DFT results

| compound | space group | system | theory | result | experiment |
|---|---|---|---|---|---|
| Be₄Te₃S | P4̄3m, No. 215 | - | PET-OMAD-S (machine-learned potential) | shear modulus (Hill average) 41.70 GPa; Young's modulus (Hill average) 102.6 GPa; highest zone-centre vibration of the computed cell 558.5 cm⁻¹; energy of mixing from BeTe and BeS in the F-43m structure 68.64 meV/atom; Poisson's ratio (Hill average) 0.230; longitudinal speed of sound in a polycrystal 5.037 km/s | - |
| MoGeSi | Fdd2 | - | PET-OMat-S (machine-learned potential) | shear modulus (Hill average) 86.76 GPa; Young's modulus (Hill average) 222.4 GPa; Poisson's ratio (Hill average) 0.282; longitudinal speed of sound in a polycrystal 6.173 km/s; transverse speed of sound in a polycrystal 3.402 km/s; elastic Debye temperature 462.7 K | - |
| ScAlN₂ | P4̄m2, No. 115 | - | PBEsol | shear modulus (Hill average) 58.62 GPa; Young's modulus (Hill average) 157.7 GPa; elastic constant C11 296.5 GPa; elastic constant C12 64.34 GPa; elastic constant C13 143.7 GPa | - |
| ZnIn₂ | Fm3̄m, No. 225 | - | PET-OMat-S (machine-learned potential) | shear modulus (Hill average) 6.10 GPa; Young's modulus (Hill average) 17.33 GPa; elastic constant C11 47.51 GPa; elastic constant C12 31.04 GPa; elastic constant C44 4.98 GPa; Poisson's ratio (Hill average) 0.421 | - |
| cubic rubidium hexabromostannate(IV) | - | - | PBEsol | shear modulus (Hill average) 6.59 GPa; Young's modulus (Hill average) 16.89 GPa; elastic constant C11 18.82 GPa; elastic constant C12 9.86 GPa; elastic constant C44 8.54 GPa | C11 19 GPa (Brillouin scattering / ultrasonics), C12 10.4 GPa (Brillouin scattering / ultrasonics), C44 8.4 GPa (Brillouin scattering / ultrasonics) |
| TiAg₃ | P4/mmm, No. 123 | - | EAM (force field) | shear modulus (Hill average) 29.88 GPa; Young's modulus (Hill average) 81.74 GPa; elastic constant C11 166.2 GPa; elastic constant C12 60.43 GPa; elastic constant C13 89.89 GPa; elastic constant C33 117.5 GPa | - |
| aluminium nitride | - | - | PBEsol | shear modulus (Hill average) 119.8 GPa; Young's modulus (Hill average) 300.2 GPa; highest zone-centre vibration of the computed cell 719.0 cm⁻¹; Poisson's ratio (Hill average) 0.253; longitudinal speed of sound in a polycrystal 10.55 km/s; transverse speed of sound in a polycrystal 6.069 km/s | shear modulus 128 GPa (isotropic average), Young's modulus 308 GPa (hexagonal, ceramic), Poisson's ratio 0.25 (ceramic, hot-pressed), longitudinal speed of sound 10127 m/s (wurtzite), transverse speed of sound 6.27 km/s (typical polycrystalline ceramic, density 3.23 g/cm3) |
| barium boride | Pm3̄m, No. 221 | - | PBEsol | shear modulus (Hill average) 134.7 GPa; Young's modulus (Hill average) 312.1 GPa; elastic constant C11 400.7 GPa; elastic constant C12 27.92 GPa; elastic constant C44 108.2 GPa; Poisson's ratio (Hill average) 0.158 | Young's modulus 385.4 GPa (293 K) |
| aurostibite (gold diantimonide) | - | - | PET-OMAD-S (machine-learned potential) | shear modulus (Hill average) 24.18 GPa; Young's modulus (Hill average) 66.03 GPa; elastic constant C11 120.8 GPa; elastic constant C12 61.99 GPa; elastic constant C44 21.22 GPa; Poisson's ratio (Hill average) 0.365 | - |
| W₂IrPt | Pmm2, No. 25 | - | PET-OMAD-S (machine-learned potential) | shear modulus (Hill average) 158.0 GPa; Young's modulus (Hill average) 408.3 GPa; Poisson's ratio (Hill average) 0.292; longitudinal speed of sound in a polycrystal 5.053 km/s; transverse speed of sound in a polycrystal 2.739 km/s; elastic Debye temperature 369.9 K | - |
| CuAu-ordered GaAlN₂ | P4̄m2, No. 115 | - | PET-OMAD-S (machine-learned potential) | shear modulus (Hill average) 106.7 GPa; Young's modulus (Hill average) 269.1 GPa; elastic constant C11 362.6 GPa; elastic constant C12 57.94 GPa; elastic constant C13 146.0 GPa; elastic constant C33 269.0 GPa | - |
| YTlSe₂ | R3̄m, No. 166 | - | PBEsol | shear modulus (Hill average) 26.10 GPa; Young's modulus (Hill average) 65.58 GPa; elastic constant C11 78.88 GPa; elastic constant C12 22.53 GPa; elastic constant C13 30.89 GPa | - |
| Na2O | Fm-3m | - | PBE | shear modulus (Hill average) 30.37 GPa; Young's modulus (Hill average) 74.49 GPa; elastic constant C11 102.6 GPa; elastic constant C12 16.78 GPa; elastic constant C44 24.03 GPa; highest zone-centre vibration of the computed cell 343.5 cm⁻¹ | - |
| B2 AlIr | Pm3̄m, No. 221 | - | PET-OMAD-S (machine-learned potential) | shear modulus (Hill average) 113.7 GPa; Young's modulus (Hill average) 292.3 GPa; elastic constant C11 349.7 GPa; elastic constant C12 165.8 GPa; elastic constant C44 131.0 GPa; Poisson's ratio (Hill average) 0.285 | - |
| CdAlInSe4 | I-4 | - | PET-OMAD-S (machine-learned potential) | shear modulus (Hill average) 17.56 GPa; Young's modulus (Hill average) 44.54 GPa; elastic constant C11 45.51 GPa; elastic constant C12 25.11 GPa; elastic constant C13 25.14 GPa; elastic constant C33 46.81 GPa | - |
| α-germanium monotelluride | R3m, No. 160 | -1% biaxial strain in the (0001) plane | PBEsol | shear modulus (Hill average) 35.29 GPa; Young's modulus (Hill average) 84.29 GPa; elastic constant C11 111.5 GPa; elastic constant C12 21.45 GPa; elastic constant C13 27.03 GPa | unstrained GeTe (R3m): shear modulus 20 GPa (resonant ultrasound spectroscopy at room temperature), Young's modulus 50.9 GPa (resonant ultrasound spectroscopy at room temperature) |
| CsCl-type LuHg | Pm-3m | - | PET-OMAD-S (machine-learned potential) | shear modulus (Hill average) 28.50 GPa; Young's modulus (Hill average) 75.92 GPa; elastic constant C11 100.6 GPa; elastic constant C12 62.76 GPa; elastic constant C44 37.53 GPa; Poisson's ratio (Hill average) 0.332 | - |
| Na4Mg3ZnAs4 | I-42m | - | LDA | shear modulus (Hill average) 23.33 GPa; Young's modulus (Hill average) 58.52 GPa; highest zone-centre vibration of the computed cell 343.9 cm⁻¹; energy of mixing from NaMgAs and NaZnAs in the P4/nmm structure -0.308 meV/atom; Poisson's ratio (Hill average) 0.254; longitudinal speed of sound in a polycrystal 4.505 km/s | - |
| MgSr | Pm3̄m, No. 221 | - | PET-OMAD-S (machine-learned potential) | shear modulus (Hill average) 11.81 GPa; Young's modulus (Hill average) 29.57 GPa; elastic constant C11 27.48 GPa; elastic constant C12 16.03 GPa; elastic constant C44 19.10 GPa; Poisson's ratio (Hill average) 0.252 | - |
| AlIn₃Sb₄ | P4̄3m, No. 215 | - | PBEsol | shear modulus (Hill average) 21.87 GPa; Young's modulus (Hill average) 56.36 GPa; highest zone-centre vibration of the computed cell 290.4 cm⁻¹; energy of mixing from AlSb and InSb in the F-43m structure 5.638 meV/atom; Poisson's ratio (Hill average) 0.288; Vickers hardness (empirical estimate) 3.303 GPa | - |
| zinc-blende AlAs | F-43m | +0.5% uniaxial strain along [111] | PBEsol | shear modulus (Hill average) 39.68 GPa; Young's modulus (Hill average) 100.4 GPa; energy relative to the unstrained cell 0.218 meV/atom; uniaxial stress, positive in tension 0.611 GPa; Poisson's ratio (Hill average) 0.265 | unstrained AlAs (F-43m): shear modulus 42.4 GPa, Young's modulus 116 GPa; unstrained AlAs (zincblende, F-43m): Poisson's ratio 0.3 |
| AgZnPS₄ | I4̄, No. 82 | - | PET-OMat-S+D3(BJ) (machine-learned potential) | shear modulus (Hill average) 14.01 GPa; Young's modulus (Hill average) 37.56 GPa; elastic constant C11 53.80 GPa; elastic constant C12 24.29 GPa; elastic constant C13 37.12 GPa; elastic constant C33 53.99 GPa | - |
| ScAg2In | Fm-3m | - | PET-OMAD-S (machine-learned potential) | shear modulus (Hill average) 29.75 GPa; Young's modulus (Hill average) 80.54 GPa; elastic constant C11 103.8 GPa; elastic constant C12 85.63 GPa; elastic constant C44 62.01 GPa; Poisson's ratio (Hill average) 0.354 | - |
| B1 rubidium fluoride | - | - | PBE | shear modulus (Hill average) 13.33 GPa; Young's modulus (Hill average) 34.01 GPa; elastic constant C11 50.53 GPa; elastic constant C12 12.61 GPa; elastic constant C44 10.50 GPa; Poisson's ratio (Hill average) 0.276 | shear modulus 12.84 GPa (rock salt, 295 K, Hill average of single-crystal constants, ultrasonic pulse), Young's modulus 33.35 GPa (NaCl structure, polycrystal, 298 K, Voigt-Reuss-Hill average of single-crystal constants, from single-crystal elastic constants), C11 55.3 GPa (295 K), C12 14.49 GPa (NaCl type, single crystal, 300 K, adiabatic), C44 9.6 GPa (rocksalt, low-temperature limit), Poisson's ratio 0.276 (298.15 K) |